According to r2SCAN+rVV10, W4SSe7 (Cm) (+3% uniaxial deformation along [100]) has a calculated min. direct gap of 1.435 eV.
According to HSE06@PBE, CaCl2-type calcium bromide (Pnnm) (-0.5% uniaxial deformation along [010]) has a calculated min. direct gap of 5.981 eV.
According to LDA, ScYSi2O7 (C2) ((001) biaxial strain, ε = +0.75%) has a calculated min. direct gap of 4.588 eV.
According to HSE06, MgCd2ZnO4 (Pmmm) (at 3 GPa) has a calculated min. direct gap of 1.503 eV.
According to PBE, Zr2BiKO6 (Amm2) (P = 8 GPa) has a calculated min. direct gap of 4.120 eV.
At the r²SCAN level, Zr2LaKO6 (I-42m) shows a calculated min. direct gap of 4.431 eV.
At the HSE06@PBE level, TaInSr2O6 (Fm-3m) shows a calculated min. direct gap of 5.717 eV. In the lab, TaInSr2O6 (P21/c) shows a band gap of 3.84 eV (powder, diffuse reflectance).
According to HSE06@PBE, AlGaN2 (P3m1) (-2.25% [11-20] uniaxial strain, lateral dimensions fixed) has a calculated min. direct gap of 4.455 eV.